First-principles data

1. SiClF2 in #14: r2SCAN+rVV10 volume 19.1 Å³ per atom
2. NH4BF4 in F-43m: r2SCAN+rVV10 volume 11.7 Å³ per atom [lab value: NH4BF4 (Pnma): volume 9.42 Å³/atom (140 K, diffraction)]
3. Y3PbC in #221: DFT-r2SCAN volume 23.6 Å³ per atom
4. Ge3Te2Se in #156: DFT-r2SCAN volume 26.5 Å³ per atom
5. PbThTe in #139: r2SCAN+rVV10 volume 30.3 Å³ per atom
6. HgZnSiTe4 in I-4: r2SCAN+rVV10 volume 30.6 Å³ per atom
7. tantalum digermanide (TaGe2) in #140: r2SCAN+rVV10 volume 17.8 Å³ per atom [lab value: TaGe2 (P6222): volume 15.79 Å³/atom (diffraction)]
8. SrAg2Si2 in #139: DFT-r2SCAN volume 20.2 Å³ per atom [lab value: volume 20.11 Å³/atom (diffraction)]
9. Ba2Sr2Sb2O in I4/mmm: DFT-r2SCAN volume 33.2 Å³ per atom
10. MgCu in #221: DFT-r2SCAN volume 15.2 Å³ per atom
11. cesium hexafluorotantalate (CsTaF6) in #148: DFT-r2SCAN volume 18.1 Å³ per atom
12. Nb9Pd in #65: r2SCAN+rVV10 volume 17.5 Å³ per atom